Computed values

According to rev-vdW-DF2, Ca2RuIrGaSi (Pmm2) has a formation enthalpy of -0.58 eV atom⁻¹.

According to r2SCAN, ZrVCu2Ge4 (P4mm) (on the lattice of NbVCu2Ge4) has an electronic DOS in a window of about ±0.2 eV centered on the Fermi energy of 0.230 states/eV per atom.

At the MS-PBEl level, Hf3Si2 (P4/mbm) (-1% biaxial strain in the (001) plane) shows a volume per atom of 17.6 Å³ per atom.

According to HSE06, SnSi2O6 (Ima2) has a formation enthalpy of -2.38 eV atom⁻¹.

According to r2SCAN, BaZnO2 (Cmcm) (+1% biaxial strain in the (010) plane) has an isotropic average of the lattice thermal conductivity tensor at 300 K of 4.561 W/(m·K) and an average κL at 300 K (isotopically pure) of 4.586 W/(m·K).

According to r2SCAN+D3(BJ), Ac2SeSBr2 (P-4m2) (remark: without LO-TO splitting) has a maximum zone-center phonon frequency (no LO-TO splitting) of 218 1/cm.

According to PET-OMat-S (machine-learned potential), CaGa2S4 (Cccm) has a volume per atom of 22.7 Å³ per atom. As measured, CaGa2S4 (P21/c) has a volume of 22.55 Å³/atom (270 K, diffraction).

At the HSE06 level, Ba2SnO4 (P21/m) shows a formation enthalpy of -2.23 eV atom⁻¹.

According to r2SCAN, Cs2Al2P2S (C2/m) (+1% biaxial strain in the (001) plane) has a volume per atom of 28.4 Å³ per atom.

According to PBEsol, ordered NaCaAs0.75P0.25 (P-43m) has a bulk modulus K of 36 GPa.

According to MS0, Ca2SiO4 (Fddd) has an electron effective mass of 0.47 m0.

At the SevenNet-l3i5 (machine-learned potential) level, PbSn5Se6 (C2/m) shows a volume per atom of 28.2 Å³ per atom.

At the r2SCAN level, CsInBr2 (R-3m) (+1.5% biaxial strain in the (0001) plane) shows a strain-induced change in total energy of 0.665 meV atom⁻¹ and an average in-plane normal stress (+ tensile, − compressive) of 0.167 GPa.

According to LDA, ScIn2N3 (Imm2) (remark: doubtful: it includes the strain energy of another functional's geometry) has a formation enthalpy of -0.73 eV atom⁻¹.

At the HSEsol level, Gd2ScInO (P4/mmm) (remark: not the ground state) shows a magnetic moment of 3.02 μB per atom.

According to PET-OMAD-S (machine-learned potential), SrPdPt3Ag (R3m) has a volume per atom of 18.0 Å³ per atom.

According to vdW-DF-cx, ordered Na1.5Li0.5BF5 (C2/m) (remark: doubtful: the cell and its end members may not have kept one structure) has a mixing energy relative to Li2BF5 and Na2BF5 in the I41/amd structure of -2.918 meV atom⁻¹.

According to PBEsol, Zr8AgAuGa2 (P422) (remark: doubtful: the k-mesh, or the interpolation on it, may be too coarse) has an ω_max(Γ) of the simulation cell of 246.5 1/cm.

According to SevenNet-l3i5 (machine-learned potential), NaAgCdPbO4 (I-4) has a volume per atom of 17.6 Å³ per atom.

According to PBEsol, Mg3Ga2O6 (R3m) has an electron effective mass of 0.28 m0.

At the PBEsol level, Sc5Au (C2/m) shows a lowest zone-center optical phonon frequency (negative if imaginary) of 57.97 1/cm.

At the PBEsol level, CuAu-ordered CuGaS2 shows a bulk modulus K of 88 GPa. Experimentally, CuGaS2 (I-42d) has a bulk modulus of 96 GPa.

At the PBEsol level, Li4CuBr5 (R3m) shows a formation enthalpy of -1.38 eV atom⁻¹.

At the PBEsol level, YGaF6 (Fm-3m) (biaxially strained by +1% in the (001) plane) shows a strain-induced change in total energy of 2.573 meV atom⁻¹ and an average in-plane normal stress (+ tensile, − compressive) of 2.415 GPa.

At the r2SCAN level, ScAgO2 (P6_3/mmc) shows a lowest zone-center optical phonon frequency (negative if imaginary) of 27.96 1/cm, an isotropic average of the lattice thermal conductivity tensor at 300 K of 25.61 W/(m·K), a κph(300 K) perpendicular to the c axis of 21.36 W/(m·K), a κL,c(300 K) of 34.09 W/(m·K) and an average κL at 300 K (isotopically pure) of 25.73 W/(m·K).

According to r2SCAN, Hf2PtPd (Amm2) has a formation enthalpy of -0.96 eV atom⁻¹.

At the HSE06 level, ordered GaP0.5Sb0.5 (R3m) (biaxially strained by +2.4% in the (0001) plane) shows a calculated smallest valence-to-conduction band gap at the same k-point of 0.193 eV, a strain-induced change in total energy of 12.50 meV atom⁻¹ and an average in-plane normal stress (+ tensile, − compressive) of 3.270 GPa.

At the PBEsol level, ordered In1.5Ga0.5S3 (R3) shows a volume per atom of 20.9 Å³ per atom.

At the mBEEF level, Sr2Au2ZnSi5 (Amm2) (under uniaxial strain of -0.5% in the [100] direction) shows an electronic DOS in a window of about ±0.2 eV centered on the Fermi energy of 0.361 states/eV per atom, a strain-induced change in total energy of 0.128 meV atom⁻¹ and a stress along the uniaxial loading direction (positive for tension) of -0.389 GPa.

According to r2SCAN+D4, K2AuCuTe2 (C2/m) (remark: doubtful: it includes the strain energy of another functional's geometry) has a formation enthalpy of -0.68 eV atom⁻¹.

At the r2SCAN level, PtSbTe (Pmn2_1) shows a density of 9.805 g/cm3, a mean nearest-neighbour (NN) spacing of 2.699 Å, a lattice parameter a of 4.179 Å, a b of 5.477 Å, a length of lattice vector c of 6.577 Å and a ⟨d⟩ from the Pt site to its 6 NNs of 2.729 Å.

According to HISS, GdIr (P6_3/mmc) has a magnetic moment of 3.59 μB per atom.